DFT-PBEsol gives NiCuTe in No. 216 (-3% biaxial strain parallel to (001)) a wavenumber of the lowest-lying optical phonon at the Brillouin zone centre (negative if imaginary) of 109.8 cm⁻¹. DFT-HSE06 gives LaRh2Si2N in No. 139 (remark: without LO-TO splitting) a highest phonon wavenumber at q = 0 (without LO–TO splitting) of 985 cm⁻¹. DFT-PBEsol gives ordered Cs1.5Rb0.5Se in No. 115 a ΔE_f of -1.1 eV/atom. r²SCAN-L gives Zn2CdHgS3Se in Amm2 (+0.75% biaxial strain in the (100) plane) a calculated electronic band gap of 0.7 eV. DFT-r2SCAN predicts that PdCuZnAl in No. 216 has a unit-cell edge length a of 5.992 Å, a calculated density of 8.100 g/cc and an average nearest-neighbor distance of 2.595 Å. r²SCAN+D3(BJ) predicts that ZrSn2S2Se4 in No. 12 (P = 1 GPa) has a wavenumber of the lowest-lying optical phonon at the Brillouin zone centre (negative if imaginary) of 32.32 cm⁻¹. DFT-PBEsol predicts that BaMg4GeSi2 in No. 123 has a ΔE_f of -0.4 eV/atom. DFT-HSE06 gives Ti4CoNi7 in No. 10 (remark: doubtful: the cell and its end members may not have kept one structure) an enthalpy of mixing ΔH_mix from the Fd-3m end members TiCo2 and TiNi2 of -16.74 meV/atom. HISS+SOC predicts that Sr2Zn3CdO6 in No. 5 has a calculated smallest direct gap of 3.385 eV, a Hill-averaged shear modulus G_H of 49.83 GPa, a polycrystalline Young's modulus (Hill) of 132.4 GPa, a Poisson's ratio from the Hill-averaged bulk and shear moduli of 0.329, a longitudinal acoustic velocity (polycrystalline average) of 5.591 km/s and a polycrystalline transverse sound velocity of 2.824 km/s. OFR2 predicts that rock-salt germanium selenide in No. 225 has an average volume per atom of 21 Å³ per atom. As measured, GeSe (Pnma) has a volume of 22.91 Å³/atom (diffraction). optB86b-vdW predicts that Zr2GaS4 in No. 10 has a ΔE_f of -1.4 eV/atom. DFT-r2SCAN gives In3GaP3Sb in R3m (on the lattice of In3GaAs3Sb) an average nearest-neighbor distance of 2.579 Å and an average nearest-neighbor distance at the 4-coordinate P site of 2.619 Å.